Crystal, Symmetry, System, Method, Remark, Largest on-site spin moment [Bohr magnetons], measured
SrRuFeO6, P312, -, WC, doubtful, 1.828, -
Pb₂HfRuO₆(100), "I4/m, #87", 11.3 Å film, r2SCAN meta-GGA, -, 1.213, -
MnGa2O4, C2/m, "(110) surface, 8.6 Å film", N12, not the ground state, 4.410, -
Mn₂Cr₃AlSe₈, "R3̄m, #166", -, rSCAN, -, 4.331, -
ReCr2O6, P42/mnm, -, HSE06 hybrid DFT, -, 2.603, "ordered moment = 1.63 μB (for Cr, 2 K, neutron powder diffraction)"
KMoPO₅Cl, "P4/nmm, #129", -, r2SCAN+D3(BJ)-ATM, doubtful: the result may have an error that comes from the set-up or the analysis, 0.496, "KMoPO5Cl (C2/m): ordered moment = 0.54 μB (for Mo, 1.5 K, neutron powder diffraction)"
MgMoF₆, "C2/m, #12", "sheet, 1 layer", HLE16, -, 1.969, -
MoCr, -, "(110) film, about 10 Å thick, with Fe for the outermost Cr", v2-sregTM, doubtful, 1.572, -
MgV₄S₈, "F4̄3m, #216", -, r2SCAN meta-GGA, -, 1.491, -
CsFeI₃, "C2/m, #12", -, HSE06 hybrid DFT, -, 3.504, -
Fe₄Pd₂Pt₃, "Fmm2, #42", -, HSE06 hybrid DFT, "doubtful: the cells may differ in a second way, such as a distortion that only some of them made, so their differences needn't come from the stated change", 3.545, -
FePt₃Ga(010), "C2/c, #15", 7.2 Å film, r2SCAN meta-GGA, -, 3.448, -
perovskite samarium scandate(100), -, 8.6 Å film, HLE16, -, 5.632, -
K₂VBr₆(110), "C2/m, #12", 11.7 Å film, r2SCAN meta-GGA, -, 1.083, -
MnRh₂S₄, "I4₁/amd, #141", -, SOGGA11, -, 3.918, -
Ba₂NiTe₄O₁₀Cl₂, "P1̄, #2", -, r2SCAN+rVV10, -, 1.653, -
CaV₂O₅, "Pmmn, #59", -, HLE17, not the ground state, 1.090, -
Rb₂MnCu₂Te₄, -, "(110) film, about 8 Å thick (on the ordered crystal's own axes)", DFT-LDA, -, 3.559, -
Rb₂NiCl₅(100), "I4mm, #107", 14.1 Å film, HSE06 hybrid DFT, -, 0.973, -
Mg2CoCu3O6, Pm, -, HSE06 hybrid DFT, -, 2.633, -
Cu₄CoSnSiS₇, "P1, #1", -, r2SCANh, not the ground state, 2.445, -
ZnMoF6, C2/m, "sheet, 2 layers", LDA (VWN), -, 1.236, -
SnCr₂Te₄, "I4₁/amd, #141", -, r2SCAN meta-GGA, "doubtful: the moment doesn't fit the electron count, so bands are partly filled on this k-mesh", 3.518, -
beta-nickel oxalate, -, -, r2SCAN meta-GGA, not the ground state, 1.710, -
RbMgCrF₆(112̄0), "P312, #149", 10.5 Å film, TASK, -, 3.015, -
Sr2TiRuO6, Fm-3m, -, HSE06 hybrid DFT, -, 1.508, -
Ca4FeO5, I4/m, "(100) surface, 7.3 Å film", HSE06 hybrid DFT, -, 3.523, -
LiNbO3-type TiNiO₃, -, -, WC, not the ground state, 1.508, "TiNiO3 (trigonal, R-3): ordered moment = 2.2 μB (for Ni, 4.2 K)"
monoclinic InVO4, C2/m, "Ge substituting for O (site 4 of 5), 1 in 16", HISS, "doubtful: differences from other cells or methods may come from unequal k-meshes, smearings or other settings", 0.792, -
MnGaGe, "P4/nmm, #129", -, PBEsol+SOC, doubtful: the result may owe much to the strain of another method's geometry, 2.347, "ordered moment = 1.66 μB (Cu2Sb type, for Mn, M(I) site)"
YInSe2, R3m, "neutral In-on-Se antisite (3-fold site), 28-atom cell", r2SCAN meta-GGA, -, 0.089, -
MoZnInF₆(112̄0), "P312, #149", 11.0 Å film, HSE06 hybrid DFT, -, 1.978, -